Computed values

[PBEsol] cubic Lu2CoTiO6 (lutetium cobalt titanium oxide) in Fm-3m: volume = 10.5 A^3/atom
[r²SCAN] monoclinic TaNbV2O10 (tantalum niobium vanadium oxide) in Pm, -2.4% (100) biaxial strain: a-axis lattice constant = 4.088 angstrom, lattice constant b = 3.624 angstrom, cell length c = 12.05 angstrom, density ρ = 4.982 g cm⁻³, mean distance to the closest neighbouring atom = 1.750 angstrom, shortest V nearest-neighbour distance = 1.579 angstrom
[r²SCAN] rutile nickel difluoride: volume = 11.0 A^3/atom; vs measured: volume 11.11 Å³/atom (diffraction)
[PBEsol] CuBr2, sheet: E_vac − E_F = 6.12 eV
[PET-OMat-S+D3(BJ) (machine-learned potential)] hexagonal MoSSe in P-6m2, -2.25% (0001) biaxial strain, out-of-plane dimension fixed: strain energy E_s = 14.89 meV/atom, average of the two in-plane principal stresses (tension taken as positive) = -5.977 GPa
[revPBE+D3(BJ)] GeSiC2 in P-6m2, at 8 GPa: volume = 12.5 A^3/atom
[PBEsol] WMoO6, sheet, -2.4% uniaxial strain along a shortest lattice vector (remark: doubtful): VBM depth below vacuum = 8.23 eV
[PET-MAD-S 1.6 (machine-learned potential)] trigonal MgCdHgS3 (magnesium cadmium mercury sulfide) in P3m1: c44 = 14.10 GPa, ν_VRH = 0.375, longitudinal sound velocity v_l (polycrystalline) = 4.014 km s⁻¹, v_t (polycrystal) = 1.793 km s⁻¹, Debye temperature (elastic) = 206.7 K
[r²SCAN] monoclinic MoW3GeSi7 in Cm, +2.4% (001) biaxial strain, out-of-plane dimension fixed: mean density of states in a window of roughly ±0.4 eV centred on E_F = 0.131 states/eV per atom, average of the two in-plane principal stresses (tension taken as positive) = 12.35 GPa
[PBE+D3(BJ)] trigonal VMoS2Te2 in P3m1: magnetic moment per atom = 0.13 μB per atom
[LDA] orthorhombic Hg3CdS3Se in Amm2 (remark: without LO-TO splitting): highest-frequency Γ mode without LO–TO splitting = 288 cm⁻¹
[MACE-MPA-0 (machine-learned potential)] tetragonal Sc-Ti-Cu compound ScTiCu2 in P4/mmm, -1.2% (001) biaxial strain: volume = 15.8 A^3/atom
[PET-OMat-S (machine-learned potential)] rhombohedral LiFeHf2O6 (lithium iron hafnium oxide) in R3: c44 = 58.94 GPa, ν_VRH = 0.288, longitudinal sound velocity v_l (polycrystalline) = 5.516 km s⁻¹, v_t (polycrystal) = 3.010 km s⁻¹, Debye temperature (elastic) = 441.5 K
[PBE] W3MoO12 in P4, -3% biaxial strain in the (001) plane, other dimensions held: strain energy E_s = 12.57 meV/atom, average of the two in-plane principal stresses (tension taken as positive) = -5.499 GPa
[LDA] monoclinic FeCoPt2B4 (iron cobalt platinum boride) in Pm, -0.8% (100) biaxial strain: longest B–neighbour distance in the first coordination sphere = 2.241 angstrom, strain along the (100) plane normal = 0.696 %
[LDA] B1 common salt: volume = 20.7 A^3/atom; vs measured: volume 22.43 Å³/atom (298 K, diffraction)
[PBE] wurtzite indium monoarsenide (remark: without LO-TO splitting): highest-frequency Γ mode without LO–TO splitting = 201 cm⁻¹; vs measured: InAs (P63mc): highest zone-centre phonon 217.2 cm⁻¹ (nanostructure, 78 K, Raman scattering)
[PBE] VPtSi in F-43m, on the lattice of VCoSi: theoretical band gap = 0.00 eV
[GW (G0W0 from PBE)] wurtzite magnesium telluride, +3% (10-10) biaxial strain: theoretical lowest direct bandgap = 3.352 eV; vs measured: unstrained MgTe (β, wurtzite, P63mc): band gap 3.49 eV (direct)
[PBE+D3(BJ)] gray selenium (Se), -1% (11-20) biaxial strain: volume = 24.2 A^3/atom; vs measured: unstrained Se (P3221): volume 27.10 Å³/atom (diffraction)
[PBE] Sc2Tl in P63/mmc: E_f = -0.27 eV per atom
[PBE] orthorhombic Sc2In3Al3N8 (scandium indium aluminum nitride) in Cmm2: B_0 = 149 GPa
[PBEsol] rhombohedral Pb2HfTiO6 (lead hafnium titanium oxide) in R3m: c13 = 85.56 GPa, c33 = 217.2 GPa, c44 = 25.35 GPa, ν_VRH = 0.360, longitudinal sound velocity v_l (polycrystalline) = 4.666 km s⁻¹, v_t (polycrystal) = 2.184 km s⁻¹
[PBE] Mg3Hg3Se5S in Cm: theoretical band gap = 0.32 eV
[LDA] hexagonal HfCrAlC (hafnium chromium aluminum carbide) in P63mc, lattice fixed to that of TiCrAlC: theoretical band gap = 0.00 eV
[PBE] tetragonal CdHgSe2 (cadmium mercury selenide) in P-4m2: volume = 30.2 A^3/atom
[PBE+D3(BJ)] tetragonal HgBrI in P-4m2: density ρ = 6.178 g cm⁻³, mean distance to the closest neighbouring atom = 2.749 angstrom, a-axis lattice constant = 4.325 angstrom, cell length c = 11.71 angstrom, mean distance between the bromine site and the 2 closest atoms = 2.673 angstrom
[PBE] trigonal Zn2Cd4S3Se3 in P3m1: E_f = -0.64 eV per atom
[PBE0@PBE] β-trisilicon tetranitride in P63/m: theoretical band gap = 6.41 eV; vs measured: Si3N4 (amorphous): band gap 5.0 eV (stoichiometric)
[LDA] SbAs in R3m, +1.5% shear strain between [11-20] and [0001] (remark: without LO-TO splitting): highest-frequency Γ mode without LO–TO splitting = 178 cm⁻¹
[PET-OMat-S (machine-learned potential)] rhombohedral RbLaS2 (rubidium lanthanum sulfide) in R-3m, +2% (0001) biaxial strain (remark: without LO-TO splitting): highest-frequency Γ mode without LO–TO splitting = 226 cm⁻¹
[PBE] tetragonal potassium aluminium tetrafluoride in I-4m2, [100]–[001] shear strain: +4.5%: mean distance to the closest neighbouring atom = 1.881 angstrom, shortest F nearest-neighbour distance = 1.703 angstrom, longest F–neighbour distance in the first coordination sphere = 1.705 angstrom